formula	symmetry	system	theory	result	experiment
tetragonal Bi2O2Se	#139	-	GGA-PBEsol	calculated density 9.656 g/cc; average distance from each atom to its closest neighbor 2.502 angstrom; lattice parameter along the a axis 3.871 angstrom; c 12.14 angstrom; mean bond length between the Bi site and its 4 nearest neighbours 2.313 angstrom	a = 3.89 Å (body-centred tetragonal layered, X-ray diffraction)
K4PbP2	R-3m	-	GGA-PBEsol	calculated density 2.724 g/cc; average distance from each atom to its closest neighbor 3.033 angstrom; lattice parameter along the a axis 5.603 angstrom; c 28.63 angstrom; mean bond length between the Pb site and its 2 nearest neighbours 2.640 angstrom	-
orthorhombic TaVO4 (tantalum vanadium oxide)	#65	AFM, alternating (010) planes	GGA-PBE	calculated density 7.242 g/cc; average distance from each atom to its closest neighbor 2.002 angstrom	-
rhombohedral AuCu3OS	#160	-	GGA-PBE	calculated density 6.858 g/cc; average distance from each atom to its closest neighbor 1.952 angstrom	-
cubic Li-Na-Pb compound Li2NaPb	#225	-	GGA-PBE	calculated density 4.658 g/cc; average distance from each atom to its closest neighbor 3.046 angstrom; lattice parameter along the a axis 7.034 angstrom; mean bond length between the Na site and its 8 nearest neighbours 3.046 angstrom	-
delafossite CoO2Pd	-	-	GGA-PBEsol	calculated density 8.133 g/cc; average distance from each atom to its closest neighbor 1.909 angstrom; lattice parameter along the a axis 2.814 angstrom; mean bond length between the Pd site and its 2 nearest neighbours 1.983 angstrom	a = 2.83, c = 17.743 Å (delafossite)
TiW2N3	I4/mmm	-	GGA-PBEsol	calculated density 12.86 g/cc; average distance from each atom to its closest neighbor 2.087 angstrom; lattice parameter along the a axis 3.022 angstrom; c 12.94 angstrom; mean bond length between the W site and its 6 nearest neighbours 2.136 angstrom	-
tetragonal OSSn	#129	-	PBE+D3(BJ)	calculated density 5.931 g/cc; average distance from each atom to its closest neighbor 2.390 angstrom; lattice parameter along the a axis 3.543 angstrom; c 7.439 angstrom; mean bond length between the Sn site and its 4 nearest neighbours 2.174 angstrom	OSSn (phase not stated): density = 5.31 g/cm³ (experimental, not X-ray)
trigonal MgN2Si	#156	-	GGA-PBEsol	calculated density 3.074 g/cc; average distance from each atom to its closest neighbor 1.783 angstrom; lattice parameter along the a axis 3.083 angstrom; c 5.276 angstrom; first-shell ⟨d⟩ at the Si site 1.641 angstrom	MgN2Si (Pna21): density = 3.12 g/cm³ (X-ray density, X-ray powder diffraction)
monoclinic GeHfO4	#7	-	DFT-LDA	calculated density 8.585 g/cc; average distance from each atom to its closest neighbor 1.854 angstrom; lattice parameter along the a axis 4.802 angstrom; unit-cell parameter b 4.875 angstrom; c 5.238 angstrom; lattice parameter β (conventional cell) 96.24 degrees	-
tetragonal Ba2HfTe4 (barium hafnium telluride)	#139	-	GGA-PBEsol	calculated density 6.185 g/cc; average distance from each atom to its closest neighbor 2.953 angstrom; lattice parameter along the a axis 5.482 angstrom; c 17.22 angstrom; mean bond length between the Hf site and its 6 nearest neighbours 2.788 angstrom	-
cubic BaCl2	Fm-3m	-	GGA-PBEsol	calculated density 3.670 g/cc; average distance from each atom to its closest neighbor 3.128 angstrom; lattice parameter along the a axis 7.223 angstrom; mean bond length between the Ba site and its 8 nearest neighbours 3.128 angstrom	a = 7.311 Å (fluorite); BaCl2 (Pnma): density = 3.856 g/cm³ (listed as specific gravity)
face-centered cubic Sb	-	-	GGA-PBEsol	calculated density 7.700 g/cc; average distance from each atom to its closest neighbor 3.336 angstrom; lattice parameter along the a axis 4.718 angstrom; mean bond length between the Sb site and its 12 nearest neighbours 3.336 angstrom	a = 4.61 Å (diffraction); Sb (R-3m): density = 6.6 g/cm³ (specific gravity)
orthorhombic Rh2P (rhodium phosphide)	#62	-	GGA-PBEsol	calculated density 10.10 g/cc; average distance from each atom to its closest neighbor 2.285 angstrom; lattice parameter along the a axis 5.799 angstrom; unit-cell parameter b 3.821 angstrom; c 7.026 angstrom; first-shell ⟨d⟩ at the Rh site 2.717 angstrom	Rh2P (cubic, Fm-3m): density = 9.13 g/cm³
rhombohedral ordered Mg0.25Cd0.5Zn0.25O	#160	-	r²SCAN	calculated density 5.603 g/cc; average distance from each atom to its closest neighbor 2.021 angstrom; lattice parameter along the a axis 3.373 angstrom; c 34.16 angstrom; mean bond length between the O site and its 4 nearest neighbours 2.095 angstrom	-
Be2Cd3S4Te	I-4m2	-	GGA-PBEsol	calculated density 4.702 g/cc; average distance from each atom to its closest neighbor 2.343 angstrom; lattice parameter along the a axis 3.874 angstrom; c 28.77 angstrom; mean bond length between the Be site and its 4 nearest neighbours 2.194 angstrom	-